HSE gives AuBiOSe (space group Cmme, #67) a calculated energy gap of 0.3 eV. r²SCAN predicts that Ag2GeS2Te (space group Cmc21) (remark: without LO-TO splitting) has a highest phonon wavenumber at q = 0 (without LO–TO splitting) of 393 cm⁻¹. r2SCANh gives Ga5P2AsSb2 (space group R3m, #160) a calculated energy gap of 0.4 eV. LDA gives ZrTe2 (space group R-3m, #166) (+1% biaxial strain parallel to (0001)) (remark: without LO-TO splitting) a highest phonon wavenumber at q = 0 (without LO–TO splitting) of 215 cm⁻¹. GW (G0W0@HSE06) predicts that SrScF5 (space group P-1, #2) has a calculated energy gap of 10.9 eV. MS1 predicts that Al3GaS4Te2 (space group Cm, #8) has a calculated energy gap of 2.4 eV. r²SCAN predicts that NiAlF6 (space group C2/m, #12) (at the lattice parameters of PtAlF6) has a total magnetic moment per atom of 0.1 μ_B/atom. r²SCAN gives Ta2Ga (space group I4/mmm, #139) a V/N of 17 Å³/atom. GGA-PBEsol predicts that TaNb5 (space group Cmmm, #65) has a room-temperature resistivity of 19 micro-ohm cm. LDA predicts that Cs2TiF4Cl2 (space group C2/m, #12) (under 2 GPa pressure) has a V/N of 19 Å³/atom. PET-OMAD-S (machine-learned potential) gives ordered Ba0.25Ca0.75Se (space group Pm-3m, #221) a bulk modulus B of 48 GPa. r²SCAN gives V3Pb (space group Cmcm, #63) (at the lattice parameters of Ti3Pb) a DOS within ~0.2 eV of E_F of 1.092 states/eV per atom. DD-r2SCANH predicts that InAl3PAs3 (space group Pmm2, #25) (uniaxial [010] strain of -3%) has a calculated lowest direct band-gap energy E_dir of 2.069 eV. GGA-PBEsol predicts that Ag3NbS2TeSe (space group Cm, #8) (+2% biaxial strain parallel to (001)) has an ε(0) of 6. HSE12s predicts that hcp Cd has a V/N of 22 Å³/atom. Experimentally, Cd (P63/mmc) has a volume of 21.59 Å³/atom (diffraction). r²SCAN predicts that MgGe2HgTe4 (space group P2/m, #10) (remark: without LO-TO splitting) has a highest phonon wavenumber at q = 0 (without LO–TO splitting) of 201 cm⁻¹. TPSS predicts that Al6BSb7 (space group R3m, #160) has a DOS within ~0.4 eV of E_F of 0.059 states/eV per atom. HSE predicts that Pb3SnS4 (space group R-3m, #166) has a V/N of 26 Å³/atom. HSE predicts that RhNi2Zn3 (space group P4/mmm) (remark: doubtful: it includes the strain energy of another functional's geometry) has a ΔH_f of -0.4 eV per atom. MACE-MPA-0 (machine-learned potential) predicts that LaAuCuGa (space group R3m, #160) has a minimum optical phonon frequency ω_min at the Γ point (imaginary modes negative) of 68.45 cm⁻¹. rVV10 predicts that SrIn2I4 (space group C2/m) has an orientationally averaged effective hole mass (harmonic average) of 1.522 mₑ, a Voigt–Reuss–Hill shear modulus of 5.02 GPa, a polycrystalline Young's modulus (Hill) of 13.38 GPa, a Poisson's ratio (Hill) of 0.333 and a polycrystalline P-wave velocity of 2.083 km/s. HSE predicts that NaLi2Ag3C6 (space group R32, #155) has a largest normal-mode wavenumber at the simulation cell's Brillouin-zone center of 2050 cm⁻¹ and a formation energy referenced to the P-6m2 phases of LiAgC2 and NaAgC2 of 3.056 meV/atom. LDA gives GeSSe (space group P21/m) a calculated energy gap of 0.0 eV. rVV10 gives ScI3 (space group R-3) (-3% biaxial strain in the (0001) plane) a V/N of 36 Å³/atom.